DFT results

We ran PBE+D2 on B2 FeAl (pressure: 7.5 GPa) and found that its volume is 11.1 Å³/atom. Measurements on FeAl (Pm-3m) at ambient pressure find a volume of 12.32 Å³/atom (diffraction).

We ran r²SCAN on Ca3NbCAs2 (space group P-6m2, hexagonal) and found that its volume is 23.0 Å³/atom.

We ran vdW-DF-cx on CrFeO3 (space group R3c, rhombohedral) and found that its volume is 9.6 Å³/atom.

We ran r²SCAN on cubic Na2MoO4 (uniaxial strain ∥ [001]: +0.5%) and found that its volume is 13.3 Å³/atom. Experiment gives unstrained Na2MoO4 (Fd-3m) a volume of 13.50 Å³/atom (298 K, diffraction).

We ran PET-OMat-S (machine-learned potential) on Pt3CoSiGe3 (space group Pm, monoclinic) and found that its volume is 15.5 Å³/atom.

When Lu2Si2O7 (space group Fd-3m, cubic) (uniaxial strain ∥ [110]: +0.5%) is calculated with r²SCAN, the volume is 9.9 Å³/atom. In the lab, unstrained Lu2Si2O7 (C2/m) shows a volume of 12.51 Å³/atom (293 K, diffraction).

When BiSb3Se3Te3 (space group R3m, rhombohedral) is calculated with r²SCAN+D3(BJ), the volume is 30.3 Å³/atom.

When SrSc2HfO6 (space group P4/mmm, tetragonal) is calculated with PBEsol, the volume is 12.4 Å³/atom.